We ran r2SCAN+SOC on CsTlSiCl₅Br in Imm2 and found that its volume is 28.7 Å³ per atom. When Pt₂Cu₃ in R3̄m (biaxial ε∥ = +2.4%, (0001) plane) is calculated with r2SCAN meta-GGA, the volume is 13.6 Å³ per atom. When Hf₂TiS₃Se₃ in P3m1 is calculated with r2SCAN+rVV10, the volume is 22.8 Å³ per atom. We ran PBEsol+U on AgMnCdAlO₄ in I4̄ and found that its density of states within about 0.4 eV of the Fermi level is 0.170 states/eV per atom, its spin polarisation near the Fermi level is 62.53 % and its largest spin moment on one atom is 4.576 μB. When lautite (CuAsS) in Pnma is calculated with HSE06 hybrid DFT (remark: doubtful: it includes the strain energy of another functional's geometry), the energy of formation is -0.25 eV per atom. In experiments on it, the formation enthalpy is -0.222 eV per atom (at 298 K, by electromotive force measurements). We ran r2SCAN meta-GGA on Mg₄IrRhGe₂ in P6̄m2 and found that its volume is 17.3 Å³ per atom. When YSeH in P6₃/mmc is calculated with optPBE-vdW, the energy of formation is -1.49 eV per atom. We ran r2SCAN meta-GGA on Si₆GeC₅ in P31m (applied [11̄00]–[0001] shear of +1.5%) and found that its lowest optical phonon at the zone centre (negative if imaginary) is 192.0 cm⁻¹. When HfZr3O8 in C222 is calculated with HSE06+BSE, the binding energy of the lowest direct exciton is 0.570 eV and the refractive index at 589 nm with excitons is 2.056. We ran HSE06 hybrid DFT on Mg₂AgInSe₄ in I4̄2m (biaxial ε∥ = -0.75%, (100) plane) and found that its calculated band gap is 2.18 eV. When NbRuN₂ in Pmc2₁ is calculated with DFT (PBEsol), the lowest optical phonon at the zone centre (negative if imaginary) is 91.03 cm⁻¹, the electron-phonon coupling constant λ is 0.706 and the electrons' mean free path at 300 K is 3.308 nm. We ran PET-MAD-S 1.6 (machine-learned potential) on Mg5ZnTe6 in P-31m and found that its volume is 26.0 Å³ per atom. When LiTlZrF6 in P312 is calculated with AM05, the volume is 17.6 Å³ per atom. When Hf₂VW in Fm3̄m is calculated with optPBE-vdW, the calculated band gap is 0.00 eV. We ran HSE06 hybrid DFT on AlIn₃P₃Sb in Pm (under uniaxial strain of +1.2% in the [100] direction) and found that its calculated band gap is 0.81 eV. We ran r2SCAN meta-GGA on AuAg4 in I4/m (at 10 GPa) and found that its calculated band gap is 0.00 eV.